Computed values

DFT (PBEsol) predicts that monoclinic ordered Mg₀.₅Zn₀.₅S in Cm, #8 has a volume of 20.8 Å³/atom. DFT (PBEsol) gives hexagonal KHgSb in P6₃/mmc, #194 a lattice constant a of 4.802 Å, a lattice constant c of 10.14 Å, a density of 5.930 g/cm³, a mean distance to the nearest neighbour of 3.100 Å, a shortest distance from Sb to its first shell of neighbours of 2.772 Å and a longest distance from Sb to its first shell of neighbours of 2.772 Å. In experiments on it, a = 4.78, c = 10.22 Å (powder diffraction). CHGNet 0.3.0 (machine-learned potential) gives tetragonal Sr₂NbTiO₆ in P4/mmm, #123 (+1.5% shear strain between [110] and [001]) an energy relative to the unstrained cell of 0.459 meV/atom and a shear stress of 0.741 GPa. DFT (PBE) predicts that rhombohedral Ba₂LaTaO₆ in R-3, #148 has a lowest optical phonon at the zone centre (negative if imaginary) of 31.60 cm⁻¹.